First-principles data

| compound | space group | system | functional | remark | result | measured |
|---|---|---|---|---|---|---|
| Ta3Tl | P4/mmm | at 3 gigapascals | GGA-PBEsol | without LO-TO splitting | ω_max(Γ) 187 cm-1 | - |
| GaBNP | P3m1 | at 6 gigapascals | GGA-PBEsol | - | atomic volume 11.3 Å³/atom | - |
| Mg2ZnCdPt2O8 | Imm2 | - | PBE0 | - | calculated smallest direct gap 3.492 eV | - |
| AgCuIn2Se4 | I-42m | - | B1WC | - | atomic volume 25.4 Å³/atom | - |
| NaNbO3 | P4mm | - | RPA@r²SCAN | - | ΔHf -2.64 eV per atom | NaNbO3 (orthorhombic perovskite, Pbcm): formation enthalpy = -1299 kJ/mol (powder, 298 K, oxide melt solution calorimetry with thermochemical cycle) |
| Ca2LaAl9 | R-3m | - | HSE | - | electronic density of states near the Fermi level (within about 0.4 eV) 0.377 states/eV per atom | - |
| InP | - | (110) biaxial strain, ε = -2% | DFT-LDA | - | atomic volume 24.3 Å³/atom | unstrained InP (F-43m): volume = 25.41 Å³/atom (diffraction) |
| Ba10CaLa | I4/mmm | - | GGA-PBEsol | without LO-TO splitting | ω_max(Γ) 113 cm-1 | - |